Simulation summary

Formula & Symmetry & Case & Theory & Remark & Result & expt. \\
\hline
Rb2Ca2SbBi & P4mm & +1.5% uniaxial strain along [100] & r2SCAN & without LO-TO splitting & top zone-centre optical mode 193 cm-1 & - \\
Hf₃S₂SeTe₃ & R3 & -3% biaxial strain in the (0001) plane, other dimensions held & LDA & - & average DOS within approximately ±0.2 eV of the Fermi level 0.297 states/eV per atom & - \\
MgZnO₂ & Cmmm & at 4.5 GPa & HSE06 & - & calculated min. direct gap 3.865 eV & MgZnO2 (alloy, P63mc): band gap = 4.5 eV (film) \\
CsRb₂At₃ & P-3m1 & -0.5% biaxial strain in the (0001) plane & LDA & - & volume per atom 50.7 A^3/atom & - \\
BaSrO₂ & P4/mmm & - & PBEsol & - & volume per atom 18.9 A^3/atom & - \\
LaZn₂Ge₂ & P-3m1 & - & MACE-MPA-0 (machine-learned potential) & - & E_f -0.42 eV per atom & - \\
WAl & Pmma & - & r2SCAN+D3(BJ) & - & average DOS within approximately ±0.2 eV of the Fermi level 0.438 states/eV per atom; avg. Fermi velocity vF 6.095 10⁵ m/s & - \\
HfAg5 & P4/mmm & +2% biaxial strain in the (001) plane, other dimensions held & HSE06 & - & lowest zone-center optical phonon frequency (negative if imaginary) 46.87 cm-1 & - \\
Ag₂Ga₂S₃Te & C2 & - & PBEsol & - & harmonic mean of the directional hole effective masses 0.247 m₀; Voigt–Reuss–Hill shear modulus 19.22 GPa; Young's modulus (Voigt–Reuss–Hill average) 52.35 GPa; maximum phonon frequency at Γ (simulation cell) 336.8 cm-1; ν (Hill average) 0.362; longitudinal sound velocity vl (polycrystalline) 4.116 km s⁻¹ & - \\
AgIrS2 & R-3m & on the lattice of NaIrS2 & CAM-B3LYP & - & calculated min. direct gap 4.355 eV & - \\
MgCu2GeTe4 & I-42m & - & AM05 & doubtful: the gap is so narrow that the bands may be crossed or inverted & calculated bandgap 0.11 eV & - \\
SrMgAuGe₂ & I-4m2 & - & PBEsol & - & average DOS within approximately ±0.4 eV of the Fermi level 0.236 states/eV per atom; maximum phonon frequency at Γ (simulation cell) 272.0 cm-1 & - \\